Computed values

We ran PBEsol on Al₃CoIrRh (110) [P4mm] (film 4.2 angstroms in thickness) and found that its net moment is 0.13 μB/atom.
When the Pb_In defect (site 2 of 3) in Al₂As₆GaIn₃ [Cm] (1 out of 9) is calculated with PET-OMAD-S (machine-learned potential), the substitution energy is 1.07 eV.
When Zr substituting for Hf in HfIrCuAl [F-43m] (1 in 8) is calculated with mBEEF, the density of states within about 0.4 eV of the Fermi level is 0.539 states/eV per atom.
We ran r2SCAN-L on LiMgPdSn-type CoFeMnSi and found that its density of states within about 0.4 eV of the Fermi level is 0.570 states/eV per atom, its spin polarisation near the Fermi level is 83.50 % and its largest spin moment on one atom is 2.652 μB. Experimentally, it has an ordered moment of 2.22 μB (polycrystal, for Mn, 295 K, XMCD sum rules).
When the Xeᵢ[0] defect in AsLa₈Si₅ [I4̄] (28 atoms per supercell, pure elements as reference) is calculated with PET-OMAD-S (machine-learned potential), the defect formation energy is 2.47 eV.
We ran HSE06 on AgBiIn [F4̄3m] and found that its density of states within about 0.4 eV of the Fermi level is 0.481 states/eV per atom.
We ran r2SCAN on AlB₄Mg (112̄0) [P6/mmm] (film 4.5 angstroms in thickness) and found that its mean distance to the nearest neighbour is 1.912 Å, its distance between the film's outermost nuclei is 3.371 Å and its shortest distance between two atoms is 1.646 Å.
When the Va_Sn[0] defect (site 1 of 4) in Co₂La₃Sn₇ [P2/m] (24 atoms/cell) is calculated with r2SCAN+rVV10, the density of states within about 0.4 eV of the Fermi level is 0.616 states/eV per atom.
We ran PET-MAD-S 1.6 (machine-learned potential) on BiGePt₂ [Pbcm] (remark: without LO-TO splitting) and found that its top optical phonon is 211 cm-1.
When the (11-20) surface of Sr2NH [R-3m] (13.2 Å film) is calculated with HISS (remark: doubtful: it includes the strain energy of another functional's geometry), the surface energy is 1.00 J/m2.
When NiRuSb₂Ti₂ (110) [I4̄2d] (film 6.3 angstroms in thickness) is calculated with PBEsol, the work function is 4.29 eV.
We ran r2SCAN on As₂BaMg₂ [I4/mmm] and found that its lattice constant a is 4.332 Å and its lattice constant c is 13.79 Å.